Compound  Space group  System  Functional  Remark  Result  observed
BiSb  R3m  +4.5% biaxial strain in the (11-20) plane  PET-OMat-S (machine-learned potential)  -  strain energy 24.56 meV atom⁻¹; mean in-plane stress σ∥ (positive = tensile) 1.899 GPa  -
PtNiSi2  Pmn21  Pm order with 100% unlike pairs  PBE  -  volume 13.9 A^3/atom  -
AlGa7PAs7  #8  -  PBE+D4  -  volume 22.6 A^3/atom  -
CoNiBr4  -  sheet, +2.25% biaxial strain in its plane  HSE06  -  calculated electronic band gap 2.91 eV  -
AgIn  #187  +2.25% strain applied along the [11-20] axis  RPBE  -  volume 22.5 A^3/atom  -
Ba2ZrSnO6  Fm-3m  +1.2% shear strain between [001] and [110]  r2SCAN  -  calculated min. direct gap 4.834 eV  unstrained BaZr0.5Sn0.5O3 (alloy, Pm-3m): band gap 4.2 eV (UV-vis diffuse reflectance at room temperature)
Bi2Te  P4/nmm  -  LDA  -  DOS near EF (about ±0.2 eV) 0.604 states/eV per atom  -
WSSe  -  2D slab, uniaxially strained in-plane by +3%, normal to a shortest lattice vector  RPBE  -  electron band mass 0.35 mₑ  -
3C-germanium carbide  -  under biaxial strain of +2% in the (001) plane, other dimensions fixed  PBE  -  calculated min. direct gap 2.692 eV  -
L12 TiPt3  #221  ε_biax = -1.2% in the (001) plane  r2SCAN  -  lowest zone-center optical phonon frequency (negative if imaginary) 95.13 1/cm  -
SrLa2SnO6  R32  -  PW91  doubtful: it includes the strain energy of another functional's geometry  ΔHf -2.61 eV/atom  -
Cu2Cd3Sn3O8  #5  -  r2SCAN  -  volume 14.7 A^3/atom  -
Pd5PtGe3  #38  ε_biax = -1.5% in the (001) plane  PBEsol  -  DOS near EF (about ±0.2 eV) 0.231 states/eV per atom; strain energy 3.600 meV atom⁻¹; mean in-plane stress σ∥ (positive = tensile) -2.445 GPa  -
cubic strontium titanate  #221  +2.25% [111] uniaxial strain, lateral dimensions fixed  rigid-ion Morse (force field)  -  strain energy 6.179 meV atom⁻¹; uniaxial stress (tension positive) 7.152 GPa  -
TiTa5Pt6  #10  pressure: 12 GPa  PET-OMat-S (machine-learned potential)  -  volume 15.5 A^3/atom  -
SnS2  -  sheet, +3% biaxial strain in its plane  PBE+D3(BJ)  without LO-TO splitting  top zone-centre optical mode 332 1/cm  -
trigonal Se  P3221  -  PBE+D3(BJ)  -  calculated min. direct gap 0.504 eV  smallest direct gap 1.95 eV (at an unstated temperature)
SnGe3Se2Te2  #6  -  PBE0@PBE  -  calculated min. direct gap 1.561 eV  -
TaVCN  #157  +1.5% strain applied along the [11-20] axis  PBEsol  -  DOS near EF (about ±0.4 eV) 0.610 states/eV per atom; strain energy 3.333 meV atom⁻¹; uniaxial stress (tension positive) 7.252 GPa  -
TiAu2  #139  under biaxial strain of +1.6% in the (001) plane, other dimensions fixed  PBEsol  -  DOS near EF (about ±0.2 eV) 0.616 states/eV per atom; ⟨vF⟩ 2.005 10⁵ m/s; degree of spin polarisation around EF 36.22 %; max. atomic spin moment ms 0.232 μB; strain energy 9.086 meV atom⁻¹; mean in-plane stress σ∥ (positive = tensile) 5.559 GPa  -
Hf4Al2CN  #164  -  PBEsol  -  mass per unit volume 10.43 g/cc; mean nearest-neighbour (NN) spacing 2.409 Å; a 3.206 Å; lattice constant c 14.20 Å; average of the 3 shortest interatomic distances from the Hf site 2.231 Å  -
Cd5SeTe4  #160  ε_biax = +1.6% in the (0001) plane  PBE  -  strain energy 3.657 meV atom⁻¹; mean in-plane stress σ∥ (positive = tensile) 1.024 GPa  -
TiTa3Co8  #156  -1.5% strain applied along the [0001] axis  PBEsol  -  volume 12.0 A^3/atom  -
SiGeP2O  #4  ε_biax = +1.5% in the (010) plane  PBEsol  -  calculated min. direct gap 1.331 eV  -
purple plague (AuAl2)  Fm-3m  -0.5% uniaxial strain along [111]  PET-OMAD-S (machine-learned potential)  -  strain energy 0.197 meV atom⁻¹; uniaxial stress (tension positive) -0.671 GPa  -
2H delafossite copper gallium oxide  -  ε_biax = +1.6% in the (0001) plane  HSE06+D3(BJ)  -  calculated electronic band gap 2.11 eV  unstrained CuGaO2 (phase not stated): optical gap 3.6 eV (direct absorption edge, at F and L points)
Ruddlesden-Popper Sr2HfO4  -  under biaxial strain of +1.6% in the (100) plane, other dimensions fixed  PBE  -  strain energy 6.896 meV atom⁻¹; mean in-plane stress σ∥ (positive = tensile) 4.537 GPa  -
γ-gallium selenide  -  ε_biax = -1.6% in the (0001) plane  PBE+D3(BJ)  -  strain perpendicular to the (0001) plane 1.012 %  -
BiSbS3  -  sheet, on the lattice of BiSbSe3  PET-MAD-S 1.6+D3(BJ) (machine-learned potential)  without LO-TO splitting  top zone-centre optical mode 256 1/cm  -
Ge5S4Se6  #164  ε_biax = +1.2% in the (0001) plane  vdW-DF-C09  -  calculated electronic band gap 0.00 eV  -
hcp silver  #194  -  LDA  -  DOS near EF (about ±0.2 eV) 0.275 states/eV per atom; Hill shear modulus 39.25 GPa; VRH Young's modulus 107.3 GPa; C11 200.8 GPa; C12 122.0 GPa; C13 88.72 GPa  Ag (fcc, Fm-3m): shear modulus 30.3 GPa, Young's modulus 80 GPa (293 K)
chalcopyrite CuTlSe2  -  ε_biax = -0.75% in the (001) plane  PBEsol  -  volume 25.0 A^3/atom  unstrained CuTlSe2 (I-42d): volume 24.81 Å³/atom (diffraction)